First-principles data

TaPtCuZn in F-43m by r²SCAN → volume 14.6 Å³ per atom
Zn3CdSSeTe2 in Cm by vdW-DF2 → volume 29.3 Å³ per atom
chalcopyrite ZnSiSb2, +0.5% (100) biaxial strain by r²SCAN → volume 27.6 Å³ per atom
AuHf in P4/nmm by GGA-PBEsol → volume 18.8 Å³ per atom
Ga in R-3m, at 1 GPa by HSE → volume 21.8 Å³ per atom [measured: Ga (Cmcm) at ambient pressure: volume 18.68 Å³/atom (257 K, diffraction)]
V4C in I41/amd by PET-OMAD-S (machine-learned potential) → volume 11.5 Å³ per atom
L10 PtV, uniaxial strain ∥ [001]: +1% by optB88-vdW → volume 14.4 Å³ per atom [measured: unstrained PtV (P4/mmm): volume 14.08 Å³/atom (diffraction)]
α-SnSe in Pnma, +0.8% uniaxial strain along [100] by r2SCAN+rVV10 → volume 27.4 Å³ per atom [measured: unstrained SnSe (Fm-3m): volume 27.27 Å³/atom (diffraction)]